Simulation summary

ordered Ga$_{0.625}$Al$_{0.375}$Se (space group P3m1), (0001) plane strained biaxially by +2%, remaining dimensions unchanged
functional: PBEsol+D3(BJ)
directional harmonic mean hole mass ⟨1/m$_h$*⟩⁻¹: 0.311 m0

PdFeAs$_2$Se$_2$ (space group P2$_1$)
functional: PBEsol
remark: doubtful: the gap is so narrow that the bands may be inverted
directional harmonic mean hole mass ⟨1/m$_h$*⟩⁻¹: 0.893 m0

beta-lead(II) fluoride
functional: vdW-DF
remark: doubtful
directional harmonic mean hole mass ⟨1/m$_h$*⟩⁻¹: 2.696 m0

AlB$_3$N$_4$ (space group Imm2), pressure: 4 GPa
functional: PBE+D3(BJ)
remark: doubtful
directional harmonic mean hole mass ⟨1/m$_h$*⟩⁻¹: 1.113 m0

platinum diselenide, nanosheet, uniaxial strain ε$_{yy}$ = -0.5%, y in-plane and ⊥ shortest lattice vector
functional: LDA (VWN)
directional harmonic mean hole mass ⟨1/m$_h$*⟩⁻¹: 3.200 m0

Ta2O5 (space group Pmmn), +0.75% biaxial strain in the (001) plane
functional: PBEsol
directional harmonic mean hole mass ⟨1/m$_h$*⟩⁻¹: 2.191 m0
strain-induced change in total energy: 2.468 meV/atom
half-trace of the in-plane stress tensor (compression negative): 4.207 GPa

ordered AlP$_{0.5}$As$_{0.5}$ (space group R3m)
functional: PBE
directional harmonic mean hole mass ⟨1/m$_h$*⟩⁻¹: 0.304 m0
modulus of rigidity (Hill average): 43.27 GPa
polycrystalline Young's modulus (Hill): 108.8 GPa
elastic constant C$_{11}$: 140.3 GPa
elastic constant C$_{12}$: 46.06 GPa

ordered Sn$_{0.5}$Ge$_{0.25}$Si$_{0.25}$ (space group P-4m2)
functional: LAK
remark: doubtful: the gap is so narrow that the bands may be inverted
directional harmonic mean hole mass ⟨1/m$_h$*⟩⁻¹: 0.040 m0

Cd$_2$Zn$_3$MgO$_6$ (space group Cm), ε$_{biax}$ = -2% in the (100) plane
functional: PBE
directional harmonic mean hole mass ⟨1/m$_h$*⟩⁻¹: 0.407 m0
strain-induced change in total energy: 4.819 meV/atom
half-trace of the in-plane stress tensor (compression negative): -2.663 GPa

WMo3S8 (space group Pmm2), -0.75% biaxial strain in the (010) plane
functional: GFN1-xTB (tight binding)
remark: doubtful: it relaxed to a cell whose proportions differ from the given one's by over 8%
directional harmonic mean hole mass ⟨1/m$_h$*⟩⁻¹: 0.993 m0
strain-induced change in total energy: 1.252 meV/atom
half-trace of the in-plane stress tensor (compression negative): -1.545 GPa

InScN2 (space group P-4m2)
functional: PW91
directional harmonic mean hole mass ⟨1/m$_h$*⟩⁻¹: 1.118 m0

GaInSSe, nanosheet
functional: r2SCAN
directional harmonic mean hole mass ⟨1/m$_h$*⟩⁻¹: 2.868 m0

Al$_2$ScYN$_4$ (space group Pmm2), uniaxial [100] strain of -4.5%, laterally clamped
functional: PBEsol
directional harmonic mean hole mass ⟨1/m$_h$*⟩⁻¹: 0.411 m0
strain-induced change in total energy: 34.71 meV/atom
axial stress under uniaxial loading (tensile positive): -24.01 GPa

SnTi$_2$MnO$_6$ (space group R3), (0001) plane strained biaxially by +1.5%, remaining dimensions unchanged
functional: PBEsol
directional harmonic mean hole mass ⟨1/m$_h$*⟩⁻¹: 2.618 m0
largest local magnetic moment (spin contribution): 4.357 μB
strain-induced change in total energy: 5.887 meV/atom
half-trace of the in-plane stress tensor (compression negative): 5.732 GPa

Pb$_2$Cs$_2$Br$_3$I$_3$ (space group Pmmm)
functional: r2SCAN
directional harmonic mean hole mass ⟨1/m$_h$*⟩⁻¹: 0.160 m0

VTaK$_2$O$_6$ (space group Amm2), ε$_{biax}$ = -1.5% in the (001) plane
functional: PBEsol
remark: doubtful
directional harmonic mean hole mass ⟨1/m$_h$*⟩⁻¹: 1.674 m0

AlGaInP$_3$ (space group P3m1)
functional: rSCAN
directional harmonic mean hole mass ⟨1/m$_h$*⟩⁻¹: 0.271 m0

LuTaO4 (space group P-4m2)
functional: MS2
directional harmonic mean hole mass ⟨1/m$_h$*⟩⁻¹: 1.460 m0

ordered Hf$_{0.4}$Zr$_{0.6}$O$_2$ (space group C2/m), +4.5% [001]/[010] shear strain
functional: PBEsol
remark: doubtful
directional harmonic mean hole mass ⟨1/m$_h$*⟩⁻¹: 0.702 m0

Tl3SbS3 (space group R3m), +4.5% shear strain between [0001] and [1-100]
functional: PBEsol
directional harmonic mean hole mass ⟨1/m$_h$*⟩⁻¹: 0.325 m0
strain-induced change in total energy: 1.435 meV/atom
tangential stress: 0.378 GPa
lab value: unstrained Tl3SbS3 (R3m): hole mass 0.88 m_e (heavy holes, 10 K, from exciton line shapes in wavelength-modulated reflection)

Pb$_2$F$_2$ClBr (space group P4mm), uniaxial [100] strain of +3%, laterally clamped
functional: r2SCAN
remark: doubtful
directional harmonic mean hole mass ⟨1/m$_h$*⟩⁻¹: 1.379 m0

Cu2AlGaO4 (space group P-3m1), -2% biaxial strain in the (0001) plane
functional: WC
remark: doubtful
directional harmonic mean hole mass ⟨1/m$_h$*⟩⁻¹: 3.497 m0

AgCrS2 (space group R-3m)
functional: PBE
remark: doubtful
directional harmonic mean hole mass ⟨1/m$_h$*⟩⁻¹: 2.303 m0

HfTiPb$_2$O$_6$ (space group P4/mmm), pressure: 2 GPa
functional: GLLB-SC
directional harmonic mean hole mass ⟨1/m$_h$*⟩⁻¹: 0.579 m0